GaAl2P3 (space group No. 44) by DFT-PBEsol → volume per atom 20.4 A^3/atom
dibarium nitride (space group No. 166), (0001) in-plane biaxial strain of +1% by DFT-PBEsol → volume per atom 33.9 A^3/atom; vs expt.: unstrained Ba2N (R-3m): volume = 35.03 Å³/atom (293 K, diffraction)
galena (lead sulfide), input structure: Pmmn, No. 59 by DFT (LDA) → volume per atom 25.1 A^3/atom; vs expt.: volume = 25.86 Å³/atom (120 K, diffraction)
zinc-blende boron phosphide, under 10 GPa by PET-MAD-S 1.6 (machine-learned potential) → volume per atom 11.1 A^3/atom; vs expt.: BP (F-43m) at ambient pressure: volume = 11.77 Å³/atom (diffraction)